According to DFT (r2SCAN), gamma-germanium(IV) nitride has a K0 of 247 GPa. Experimentally, it has a bulk modulus of 322 GPa (laser ultrasonics).
At the DFT (r2SCAN) level, Sc6As2Se3S (C2/m) (remark: metallic, and in good metals electrons carry most of the heat) shows a Pugh's ratio B/G of 1.57, a longitudinal sound velocity of 5.92 km/s, a shear wave velocity of 3.47 km/s, an average acoustic velocity of 3.85 km/s, a Debye characteristic temperature of 422 K and a minimum lattice thermal conductivity of 0.97 W/m-K.
According to DFT (r2SCAN), rock-salt ytterbium monosulfide has a volume-normalized absorption cross section of a small nanosphere in water (400–700 nm) of 15 μm²/μm³ and a volume-normalized absorption cross section of a small nanosphere in water (700–1350 nm) of 14 μm²/μm³.
According to r2SCAN+rVV10, SrLaCuTe2S (Cmcm) has a magnitude of CQ(La) of 24.9 MHz, a maximum lanthanum nuclear quadrupole resonance (NQR) frequency of 5.31 MHz, a principal EFG component Vzz at the Cu site of 0.79 ×10²¹ V/m², an EFG asymmetry (Cu) of 0.67, a magnitude of CQ(Cu) of 4.19 MHz and a maximum copper nuclear quadrupole resonance (NQR) frequency of 2.25 MHz.
At the hybrid DFT (HSE06) level, Li3Al2VO6 (C2/m) shows a magnitude of the largest V magnetic moment within atomic spheres of 1.54 μB.
According to r2SCAN+rVV10, Zn₂P₂Se₆ (zinc phosphorus triselenide) (C2/m) has an enthalpy of formation of -0.38 eV atom⁻¹.
At the DFT (r2SCAN) level, Br1 O4 W1 Y1 (P1̄) shows a Pugh's ratio B/G of 2.18, a longitudinal sound velocity of 3.99 km/s, a shear wave velocity of 2.13 km/s, an average acoustic velocity of 2.38 km/s, a Debye characteristic temperature of 270 K and a minimum lattice thermal conductivity of 0.67 W/m-K.
At the r2SCAN+rVV10 level, Mg3 S1 Se2 (Cc) shows a ⟨V_Bader⟩(Mg) of 6.6 Å3, a ⟨V_Bader⟩(Se) of 44.4 Å3 and a ⟨V_Bader⟩(S) of 40.1 Å3.
At the r2SCAN+rVV10 level, Na3GeTe3 (P21/c) shows an effective mass of holes at 3° to the bc-plane normal of 1.1 mₑ, an effective hole mass parallel to b of 1.5 mₑ and a hole effective mass mh* at 3° from [001] of 7.8 mₑ.
According to r2SCAN shifted to the HSE06 gap, K3TbSi3O8(OH)2 (Pnma) has a n(0) of 1.58, an electronic dielectric constant of 2.49, a real part of the complex refractive index at 589 nm of 1.59, a long-wavelength Δn of 0.019, a birefringence (λ = 589 nm) of 0.020 and a constringence of 69.
At the DFT (r2SCAN) level, Ni6 Rh1 Zr2 (C2/m) shows a site-projected magnetic moment of Zr of -0.04 μB and a site-projected magnetic moment of Rh of 0.08 μB.
At the DFT (r2SCAN) level, Y6CoIr (Pmc21) shows a maximum ρλ over the transport axes of 44.7 ×10⁻¹⁶ Ω m².
According to r2SCAN+rVV10, Ac1 Ba2 Np1 S6 (P2₁/c) has a principal EFG component Vzz at the Ba site of -5.80 ×10²¹ V/m², an EFG asymmetry (Ba) of 0.49, a magnitude of CQ(Ba) of 33.1 MHz, a maximum barium nuclear quadrupole resonance (NQR) frequency of 17.2 MHz, a principal EFG component Vzz at the Ac site of -4.88 ×10²¹ V/m² and an EFG asymmetry (Ac) of 0.89.
At the DFT (r2SCAN) level, Ag1 Ga2 Sc2 (P4/mbm) shows a ⟨V_Bader⟩(Sc) of 12.4 Å3, a ⟨V_Bader⟩(Ag) of 25.0 Å3 and a ⟨V_Bader⟩(Ga) of 22.3 Å3.
At the DFT (r2SCAN) level, Li3 Mg2 S6 U1 (C2/m) shows an electron density-of-states effective mass of 9.2 mₑ, an electron effective density of states (Nc) at 300 K of 7e+20 cm⁻³, a separation between the lowest conduction band and the next one of the same spin of 0.00 eV, a mh* (DOS) of 29 mₑ, a VB effective density of states at 300 K of 3.9e+21 cm⁻³ and a splitting between the top valence band and the next same-spin band of 0.54 eV.
At the DFT (r2SCAN) level, SrAsP2 (C2/m) shows an interband ε2 at 0.5 eV of 2.3, an interband ε2 at 0.75 eV of 1.5, an interband ε2 at 1 eV of 1.7, an interband ε2 at 1.25 eV of 3.7, an interband ε2 at 1.5 eV of 5.3 and an interband ε2 at 2 eV of 6.3.
At the DFT (r2SCAN) level, Au2 Ca8 Mg1 (C2/m) shows a K0 of 26 GPa.
According to DFT (r2SCAN), Al1 Au4 Ge1 (C2/c) has an average interband ε₂ between 800 and 2500 nm of 63.
At the DFT (r2SCAN) level, O4 Po1 Se1 (Ima2) shows an average Po Bader charge of 2.54 e, an average Se Bader charge of 2.10 e and an average O Bader charge of -1.16 e.
At the DFT (r2SCAN) level, Al2 Bi1 La1 O6 (Imm2) shows a La 5d orbital occupancy per atom of 1.1, a band center ε_5d − E_VBM of occupied La states of -2.78 eV, a La 4f orbital occupancy per atom of 0.2, a band center ε_4f − E_VBM of occupied La states of -1.75 eV, a Bi 6s orbital occupancy per atom of 1.7 and a band center ε_6s − E_VBM of occupied Bi states of -8.01 eV.
According to hybrid DFT (HSE06), As1 Be1 Na1 O4 (I4̄) has a calculated minimum direct energy gap of 6.77 eV and a calculated electronic band gap Eg with SOC included of 6.48 eV.
At the r2SCAN+rVV10 level, Ge1 S3 Si1 (P2₁/c) shows a principal EFG component Vzz at the Ge site of -10.0 ×10²¹ V/m², an EFG asymmetry (Ge) of 0.69, a magnitude of CQ(Ge) of 47.4 MHz, a maximum germanium nuclear quadrupole resonance (NQR) frequency of 7.60 MHz, a principal EFG component Vzz at the Si site of -1.20 ×10²¹ V/m² and an EFG asymmetry (Si) of 0.53.
At the r2SCAN+rVV10 level, C₆H₁₀CuLi₂O₁₁ (P1̄) shows a Cu 3d orbital occupancy per atom of 9.2, a band center ε_3d − E_VBM of occupied Cu states of -1.70 eV, a H 1s orbital occupancy per atom of 0.5, a band center ε_1s − E_VBM of occupied H states of -6.28 eV, a C 2p orbital occupancy per atom of 2.2 and a band center ε_2p − E_VBM of occupied C states of -5.85 eV.
At the DFT (r2SCAN) level, As7 Cu9 Mn3 Pr2 (P6̄) shows a Pr 5d orbital occupancy per atom of 2.3, an EF-referenced center of mass of the occupied Pr 5d partial DOS of -3.68 eV, a Mn 3d orbital occupancy per atom of 5.5, an EF-referenced center of mass of the occupied Mn 3d partial DOS of -3.73 eV, a Cu 3d orbital occupancy per atom of 9.7 and an EF-referenced center of mass of the occupied Cu 3d partial DOS of -3.65 eV.
At the DFT (r2SCAN) level, Ga1 Ir2 Zn5 (Immm) shows an ωp of 4.97 eV, a root mean square (RMS) electron velocity on the Fermi surface of 7.44 ×10⁵ m/s, a ρ·λ of 15.7 ×10⁻¹⁶ Ω m², a lowest plasma frequency ωp of 3.37 eV, a maximum plasma energy ħω_p of 6.75 eV and a ρ0λ along the best axis of 9.08 ×10⁻¹⁶ Ω m².
At the r2SCAN+rVV10 level, alpha-Hf(HPO₄)₂·H₂O shows a K0 of 24 GPa.
At the DFT (r2SCAN) level, Mn1 Ru1 Sn4 (I422) shows a C11 of 188 GPa, a C12 of 43.5 GPa, a C13 of 55.1 GPa, a C33 of 185 GPa, a C44 of 50.5 GPa and a C66 of 66.1 GPa.
At the DFT (r2SCAN) level, B4 Co1 Gd1 (Pbam) shows a Gd 5d orbital occupancy per atom of 2.1, an EF-referenced center of mass of the occupied Gd 5d partial DOS of -4.31 eV, a Gd 4f orbital occupancy per atom of 7.1, an EF-referenced center of mass of the occupied Gd 4f partial DOS of -4.29 eV, a Co 3d orbital occupancy per atom of 7.7 and an EF-referenced center of mass of the occupied Co 3d partial DOS of -2.44 eV.
At the DFT (r2SCAN) level, Cu4 Pt1 Sc1 (F4̄3m) shows a shortest Cu–Cu bond length of 2.41 Å, a nearest-neighbour Pt–Cu distance of 2.83 Å and a nearest-neighbour Sc–Cu distance of 2.84 Å.
At the DFT (r2SCAN) level, Sr₃(PO₄)₂ (strontium orthophosphate) (P2₁/c) shows a ⟨V_Bader⟩(Sr) of 18.5 Å3, a ⟨V_Bader⟩(P) of 2.9 Å3 and a ⟨V_Bader⟩(O) of 19.0 Å3.
At the r2SCAN+rVV10 level, Ca2 Cl7 Cs1 Rb2 (I4/mmm) shows a principal EFG component Vzz at the Cs site of 1.18 ×10²¹ V/m², an EFG asymmetry (Cs) of 0.00, a magnitude of CQ(Cs) of 0.098 MHz, a maximum cesium nuclear quadrupole resonance (NQR) frequency of 0.021 MHz, a principal EFG component Vzz at the Rb site of -2.52 ×10²¹ V/m² and an EFG asymmetry (Rb) of 0.00.
According to DFT (r2SCAN), Mn2 Nb1 Ta1 (P4/mmm) has an average Ta Bader charge of 0.71 e, an average Nb Bader charge of 0.76 e and an average Mn Bader charge of -0.74 e.